Fe3AlSi2 in P4/mmm, no. 123 was studied in r2SCAN, where its volume equals 10.5 Å³ per atom.

As measured, Hf0.5Zr0.5O2 (ferroelectric orthorhombic, Pca21) has a static permittivity of 40 (film, 10 nm, C-V measurement). HfZrO4 in P-4m2 (at 5 GPa) was studied in PBEsol, where its static dielectric constant equals 39.6.